{"formula": "HgMgS2", "sg": "P3m1, No. 156", "xc": "rSCAN", "cell volume per atom [A^3/atom]": 24.4}
{"formula": "Ba4In4AsP3", "sg": "Pm", "xc": "PET-OMAD-S (machine-learned potential)", "cell volume per atom [A^3/atom]": 29.8}
{"formula": "Nb2Ta2Ti2C3", "sg": "C2/m, No. 12", "xc": "MACE-MPA-0 (machine-learned potential)", "cell volume per atom [A^3/atom]": 13.7}
{"formula": "MoNb2TiO6", "sg": "R3, No. 146", "xc": "MACE-MPA-0 (machine-learned potential)", "remark": "doubtful: it relaxed to a cell whose proportions differ from the given one's by over 8%", "cell volume per atom [A^3/atom]": 12.2}
{"formula": "C5H12N2S", "sg": "P21/c", "case": "at 1 GPa", "xc": "rVV10", "cell volume per atom [A^3/atom]": 8.2, "expt.": "C5H12N2S (P21/c) at ambient pressure: volume 9.82 Å³/atom (293 K, diffraction)"}
{"formula": "AuIn2Bi", "sg": "R3m", "xc": "SevenNet-0 (machine-learned potential)", "cell volume per atom [A^3/atom]": 27.5}
{"formula": "Na2CdSnCl6", "sg": "R3", "xc": "GGA-PBEsol", "cell volume per atom [A^3/atom]": 25.7}
{"formula": "NiIrCa", "sg": "Imma, No. 74", "xc": "GGA-PBEsol", "cell volume per atom [A^3/atom]": 16.1}
{"formula": "WHfSe4", "sg": "P2/m, No. 10", "xc": "rVV10", "cell volume per atom [A^3/atom]": 23.2}
{"formula": "ZnHg3S4", "sg": "Amm2, No. 38", "case": "Ima2-ordered", "xc": "Stillinger-Weber (force field)", "cell volume per atom [A^3/atom]": 23.7}
{"formula": "GaMoZrC", "sg": "P3m1, No. 156", "xc": "r2SCAN+rVV10", "cell volume per atom [A^3/atom]": 14.8}
{"formula": "ZnPt2IrSc4", "sg": "R-3m, No. 166", "xc": "r²SCAN", "cell volume per atom [A^3/atom]": 17.6}
{"formula": "Ga2MgGeN4", "sg": "Amm2, No. 38", "xc": "GGA-PBEsol", "remark": "doubtful: it relaxed to a cell whose proportions differ from the given one's by over 8%", "cell volume per atom [A^3/atom]": 11.7}
{"formula": "MnAu2Al", "sg": "Pmmm", "xc": "GGA-PBEsol", "cell volume per atom [A^3/atom]": 15.6}
{"formula": "W2VSi6", "sg": "Immm, No. 71", "case": "+1.6% uniaxial strain parallel to [100]", "xc": "MACE-MPA-0 (machine-learned potential)", "cell volume per atom [A^3/atom]": 13.4}
{"formula": "V6TeSe", "sg": "P3", "case": "at 6 GPa", "xc": "PET-OMAD-S (machine-learned potential)", "cell volume per atom [A^3/atom]": 13.1}
{"formula": "Mg2FeCu3", "sg": "R-3m", "xc": "PET-OMat-S (machine-learned potential)", "remark": "not the ground state", "cell volume per atom [A^3/atom]": 14.6}
{"formula": "Hf2TiTe6", "sg": "C2/m", "case": "-2% biaxial strain in the (100) plane", "xc": "r2SCAN+D3(BJ)", "cell volume per atom [A^3/atom]": 29.7}
{"formula": "VLuNO", "sg": "P4/mmm, No. 123", "case": "(001) plane strained biaxially by +1.5%", "xc": "PET-OMat-S (machine-learned potential)", "cell volume per atom [A^3/atom]": 12.5}
{"formula": "N", "sg": "C2/m, No. 12", "case": "at 1 gigapascals", "xc": "HSE06+D3", "cell volume per atom [A^3/atom]": 18.3}
{"formula": "Fe3Mn13", "sg": "Amm2, No. 38", "case": "(100) plane strained biaxially by -2.4%", "xc": "r²SCAN", "remark": "doubtful: it relaxed to a cell whose proportions differ from the given one's by over 8%", "cell volume per atom [A^3/atom]": 14.0}
{"formula": "AlBN2", "sg": "Pmm2, No. 25", "case": "at 4 gigapascals", "xc": "r2SCAN+rVV10", "cell volume per atom [A^3/atom]": 9.9}
{"formula": "VNiSi", "sg": "P-62m", "xc": "r²SCAN", "remark": "not the ground state", "cell volume per atom [A^3/atom]": 12.2}
{"formula": "GaAl2N3", "sg": "Amm2", "xc": "PET-OMAD-S (machine-learned potential)", "cell volume per atom [A^3/atom]": 10.2}
{"formula": "AgTlMnTe2", "sg": "F222", "case": "at 0.5 GPa", "xc": "MACE-MPA-0 (machine-learned potential)", "cell volume per atom [A^3/atom]": 28.9}
{"formula": "Al4PtCo2", "sg": "R-3m, No. 166", "xc": "HSE", "cell volume per atom [A^3/atom]": 13.3}
{"formula": "C4H6Cl10Sn4", "sg": "P-1", "xc": "HSE06+D3", "cell volume per atom [A^3/atom]": 22.5}
{"formula": "Cd4Pd2CaSrSi2", "sg": "C2, No. 5", "xc": "HSEsol", "cell volume per atom [A^3/atom]": 21.2}
{"formula": "RuTi6TeSe", "sg": "P-6, No. 174", "xc": "r²SCAN", "cell volume per atom [A^3/atom]": 16.9}
{"formula": "GaCu2AuS4", "sg": "I-42m, No. 121", "xc": "GGA-PBEsol", "cell volume per atom [A^3/atom]": 19.0}
{"formula": "TiBi12O20", "sg": "I23, No. 197", "xc": "GGA-PBEsol", "cell volume per atom [A^3/atom]": 15.8, "expt.": "volume 16.09 Å³/atom (293 K, diffraction)"}
{"formula": "Ga2Sc4N3P3", "sg": "P3m1", "xc": "GGA-PBEsol", "cell volume per atom [A^3/atom]": 17.6}